Crystal; Space group; Case; Theory; Remark; Result; experimental value
Ba2SrMoO6; C2/m; holes; r²SCAN with spin–orbit coupling; -; "Seebeck coefficient at 900 K and a carrier concentration of 1e+18 cm⁻³ 848 uV/K; Seebeck coefficient at 900 K and a carrier concentration of 1e+19 cm⁻³ 649 uV/K; Seebeck coefficient at 900 K and a carrier concentration of 1e+20 cm⁻³ 452 uV/K; Seebeck coefficient at 900 K and a carrier concentration of 1e+21 cm⁻³ 258 uV/K"; -
BaLaAgTe₃; P2₁/m, monoclinic; -; r²SCAN and r²SCAN+rVV10; -; ε_s 13.6; -
LaPS; Pnma, orthorhombic; at 600 K; r2SCAN; -; "third- to second-order force ratio F_3/F_2 in percent at classical thermal displacements 24; four-phonon share of heat-carrying phonon scattering in per cent 8; percentage of lattice thermal conductivity from wave-like tunnelling 5"; -
CuGePS; R3m, rhombohedral; at 300 K; r2SCAN; -; "median mean free path Λ of thermal energy carriers 180 nm; median group velocity of heat-carrying phonons 2.9 km/s; median τ_ph (heat carriers) 49 ps"; -
CH₄CsN₃; Pnma, orthorhombic; free holes; HSE06 with spin–orbit coupling; -; "highest power factor normalised by the relaxation time at 300 K 9.1 ×10¹⁰ W/(m K² s); highest power factor normalised by the relaxation time at 600 K 17 ×10¹⁰ W/(m K² s); highest power factor normalised by the relaxation time at 900 K 19 ×10¹⁰ W/(m K² s)"; -
cubic Ca₂Sn; -; -; HSE06; -; "electronic dielectric constant 9.72; n 3.12; birefringence Δn 0.000; normal-incidence reflectivity from ε_∞ 0.264; α_el 19.1 Å³ per formula unit"; -
ZnSnAsP; I2₁2₁2₁, orthorhombic; free holes; r²SCAN with spin–orbit coupling; The undoped crystal's own electrons and holes change the coefficient by 10 μV/K or more up to 10¹⁸ per cm³ at 900 K, and the second set's often at heavier doping and lower temperature too. Those values hang on the gap, and on giving electrons and holes the same relaxation time. r2SCAN usually makes a gap too narrow. HSE06 gives these bands a gap of 1.13 eV; "Seebeck coefficient at 300 K and a carrier concentration of 1e+18 cm⁻³ 446 uV/K; Seebeck coefficient at 300 K and a carrier concentration of 1e+19 cm⁻³ 260 uV/K; Seebeck coefficient at 300 K and a carrier concentration of 1e+20 cm⁻³ 117 uV/K; Seebeck coefficient at 300 K and a carrier concentration of 1e+21 cm⁻³ 42 uV/K"; -
orthorhombic MgSiN₂; Pna2₁, orthorhombic; at 300 K; r2SCAN; -; "lattice contribution to the thermal conductivity 58 W/m·K; isotopically pure lattice thermal conductivity 61 W/m·K; lattice contribution to the thermal conductivity with 100 nm grains 22 W/m·K; phononic thermal diffusivity 25 mm²/s; heat capacity at constant volume (C_v) 2.37 MJ/(m³ K); heat-capacity-weighted mean anharmonic linewidth relative to frequency (%) 0.41"; thermal conductivity = 23 W/(m K) (polycrystal, 300 K)
Gd₂WO₆; P2/c, monoclinic; at 600 K; r2SCAN; -; "intragranular κ_lat along the a axis (grain size 100 nm) 1.9 W/m·K; lattice thermal conductivity along the b axis within a single 100 nm grain 2.2 W/m·K; c-axis κ_ph within one 100 nm crystallite 1.9 W/m·K"; -
Y₃HfN₄; Cmmm, orthorhombic; -; r2SCAN; -; "root-mean-square Fermi velocity 0.93 ×10⁶ m/s; ω_log 35 meV; coupling-weighted RMS phonon energy 43 meV; λ⟨ω²⟩ 620 meV²; phonon energy at which the cumulative electron-phonon coupling λ(ω) reaches half its total 44 meV; phonon cutoff energy 74 meV"; -
AgMnF4; P21/c; -; r²SCAN+U; -; "phonon contribution to the Helmholtz free energy (T = 50 K) 45 meV per atom; phonon contribution to the Helmholtz free energy (T = 100 K) 41 meV per atom; phonon contribution to the Helmholtz free energy (T = 200 K) 25 meV per atom; phonon contribution to the Helmholtz free energy (T = 298 K) -1 meV per atom; phonon contribution to the Helmholtz free energy (T = 600 K) -121 meV per atom; phonon contribution to the Helmholtz free energy (T = 1000 K) -337 meV per atom"; -
Cu₂HgSnSe₂S₂; C2, monoclinic; CB electrons; r²SCAN with spin–orbit coupling; The undoped crystal's own electrons and holes change the coefficient by 10 μV/K or more up to 10¹⁸ per cm³ at 300 K, up to 10¹⁹ at 600 K and up to 10¹⁹ at 900 K, and the second set's often at heavier doping and lower temperature too. Those values hang on the gap, and on giving electrons and holes the same relaxation time. r2SCAN can close a real gap. HSE06 gives these bands a gap of 0.49 eV; "Seebeck coefficient at 900 K and a carrier concentration of 1e+18 cm⁻³ -50 uV/K; Seebeck coefficient at 900 K and a carrier concentration of 1e+19 cm⁻³ -68 uV/K; Seebeck coefficient at 900 K and a carrier concentration of 1e+20 cm⁻³ -117 uV/K"; -